GGA-PBEsol run on AlBN2 in No. 115 finished: bulk modulus B_0 = 269 GPa
GGA-PBEsol run on LiF in No. 225 finished: bulk modulus B_0 = 75 GPa [experimental value: bulk modulus = 67.1 GPa]
r²SCAN run on CaAl2Ga2 in No. 164 finished: bulk modulus B_0 = 51 GPa
GGA-PBEsol run on rock-salt SrS in Fm-3m, -0.75% biaxial strain in the (001) plane finished: bulk modulus B_0 = 56 GPa [experimental value: unstrained SrS (Fm-3m): bulk modulus = 58 GPa]
GGA-PBEsol run on TiWMoNi in No. 216 finished: bulk modulus B_0 = 232 GPa
EAM (force field) run on AgCuAl2 in No. 156 (remark: doubtful: it relaxed to a cell whose proportions differ from the given one's by over 8%) finished: bulk modulus B_0 = 101 GPa
LDA run on HfPdSi in No. 216 finished: bulk modulus B_0 = 169 GPa
GGA-PBEsol run on WMo5Pt2 in No. 115 finished: bulk modulus B_0 = 296 GPa
GGA-PBEsol run on wurtzite GaN finished: bulk modulus B_0 = 190 GPa [experimental value: bulk modulus = 210 GPa (wurtzite, Brillouin scattering)]
GGA-PBEsol run on half-Heusler ScPdSb in No. 216 finished: bulk modulus B_0 = 112 GPa
GGA-PBEsol run on rock-salt BaO in Fm-3m finished: bulk modulus B_0 = 78 GPa [experimental value: bulk modulus = 66.2 GPa (6-coordinated)]
PET-OMAD-S (machine-learned potential) run on LaPb3 in No. 221, 4 GPa finished: bulk modulus B_0 = 65 GPa
GGA-PBEsol run on tetragonal PtS finished: bulk modulus B_0 = 149 GPa
GGA-PBEsol run on TiSiC2 in R3m, +2% uniaxial strain along [1-100] finished: bulk modulus B_0 = 182 GPa
GGA-PBEsol run on cristobalite-type BAsO4 in I-4 finished: bulk modulus B_0 = 52 GPa [experimental value: bulk modulus = 49 GPa (powder, high-pressure X-ray diffraction)]
GGA-PBEsol run on TiMo2 in I4/mmm finished: bulk modulus B_0 = 210 GPa
GGA-PBEsol run on Zn2STe in P-4m2, +1.5% biaxial strain in the (001) plane finished: bulk modulus B_0 = 59 GPa
GGA-PBEsol run on Zn2SSe in No. 115, (001) in-plane biaxial strain of +1.5% finished: bulk modulus B_0 = 69 GPa
PET-OMAD-S (machine-learned potential) run on B2 TiRu finished: bulk modulus B_0 = 206 GPa
r²SCAN run on TiNbMo2 in No. 225 finished: bulk modulus B_0 = 201 GPa
GGA-PBE run on HgZn2Se2Te in P3m1 finished: bulk modulus B_0 = 47 GPa
r²SCAN run on Ta2AsP in No. 187 finished: bulk modulus B_0 = 197 GPa
PET-OMAD-S (machine-learned potential) run on Y3GaN4 in No. 115 finished: bulk modulus B_0 = 121 GPa
GGA-PBEsol run on A15 W3Si in Pm-3n finished: bulk modulus B_0 = 299 GPa
GGA-PBEsol run on Na2AuSn in F-43m finished: bulk modulus B_0 = 43 GPa
PET-OMat-S (machine-learned potential) run on In2PAs in R-3m finished: bulk modulus B_0 = 60 GPa
GGA-PBEsol run on MgTiB4 in No. 47 finished: bulk modulus B_0 = 203 GPa
GGA-PBEsol run on AuCu2In in No. 156 finished: bulk modulus B_0 = 119 GPa
GGA-PBEsol run on Au in No. 225 finished: bulk modulus B_0 = 177 GPa [experimental value: bulk modulus = 171 GPa]
GGA-PBEsol run on ZnTeO4 in No. 13 finished: bulk modulus B_0 = 141 GPa
GGA-PBEsol run on Nb3CN in No. 160 finished: bulk modulus B_0 = 269 GPa
GGA-PBEsol run on 2H-SiC in No. 186, (10-10) in-plane biaxial strain of -0.5% finished: bulk modulus B_0 = 229 GPa [experimental value: unstrained SiC (phase not stated): bulk modulus = 211 GPa]